monoclinic Li5TaO5 in C2/m, monoclinic by DFT-PBEsol (remark: doubtful) → average electron effective mass 0.91 m0
cubic K3MoBr6 in Fm-3m, cubic by DFT-PBEsol → hole conductivity effective mass (directional harmonic mean) 2.189 m0, max. atomic spin moment m_s 2.888 μB
cubic Mn3Ge in Pm-3m, cubic by DFT-PBE → density of states N(E) averaged over approximately E_F ± 0.2 eV 1.159 states/eV per atom, avg. Fermi velocity v_F 1.864 10⁵ m/s, electron spin polarization in an energy window around E_F 48.40 %, max. atomic spin moment m_s 1.779 μB, direction-averaged Drude plasma frequency 3.494 eV, orientationally averaged ρλ figure of merit 9.876 10⁻¹⁶ Ω m² [observed: ordered moment 0.87 μB (powder, for Mn, saturation magnetisation per Mn)]
orthorhombic ordered Ge0.25Si0.75O2 in Pmmm, orthorhombic by DFT (LDA) → average electron effective mass 0.51 m0
rhombohedral ordered GaP0.4As0.6 in R3m, rhombohedral, +1.5% [11-20] uniaxial strain by DFT-PBEsol → computed VBM–CBM gap 0.72 eV [observed: unstrained GaP0.4As0.6 (alloy, F-43m): band gap 1.91 eV (300 K)]
trigonal ordered Ge0.75Si0.25 in P3m1, trigonal, -0.5% [0001] uniaxial strain by DFT (LDA) → lowest zone-center optical phonon frequency (negative if imaginary) 58.60 cm⁻¹
tetragonal Sr2Ti2Sb2OF2 in I4/mmm, tetragonal, +0.5% biaxial strain parallel to (001) by PET-OMat-S (machine-learned potential) → mean atomic volume 20.4 Å^3/atom
NbNI, sheet by DFT-PBEsol → work function 3.97 eV
hexagonal La2In in P6_3/mmc, hexagonal, +3% biaxial strain parallel to (0001) by DFT-r2SCAN → out-of-plane strain normal to (0001) -1.715 %
NbVO5 in Cm, +0.8% biaxial strain in the (001) plane by PET-OMat-S (machine-learned potential) → E_strained − E_unstrained 1.711 meV per atom, direction-averaged in-plane stress σ_ip (positive for tension) 2.460 GPa
rhombohedral Ga2Al2AsSb3 in R3m, rhombohedral, -0.5% biaxial strain parallel to (0001) by DFT-PBEsol → a 4.249 Å, lattice constant c 41.89 Å, density ρ 4.819 g/cm³, average nearest-neighbour interatomic distance 2.577 Å, smallest first-neighbour distance of arsenic 2.462 Å, maximum first-shell bond length around arsenic 2.556 Å
tetragonal CrMnS2 in P4/mmm, tetragonal by SevenNet-l3i5 (machine-learned potential) → mean atomic volume 16.2 Å^3/atom
tetragonal aluminum tantalate in P-4m2, tetragonal by GW (G0W0@LDA) → computed VBM–CBM gap 4.93 eV
trigonal Zr4Al2CN in P-3m1, trigonal, constrained to the Ti4Al2CN lattice by DFT-PBE → density of states N(E) averaged over approximately E_F ± 0.2 eV 0.426 states/eV per atom
tetragonal BVO4 in I-4, tetragonal, at 4 GPa by MS2 → average electron effective mass 3.12 m0
Sb2Se2Te in R-3m, +2% biaxial strain in the (0001) plane by PBE+D3(BJ) → a 4.191 Å, lattice constant c 27.95 Å, density ρ 6.199 g/cm³, average nearest-neighbour interatomic distance 2.899 Å, smallest first-neighbour distance of tellurium 3.149 Å, maximum first-shell bond length around tellurium 3.149 Å [observed: unstrained Sb2Se2Te (hexagonal, R-3m): a = 4.12, c = 29.5 Å (single crystal, approximate, end of single-phase solid solution range)]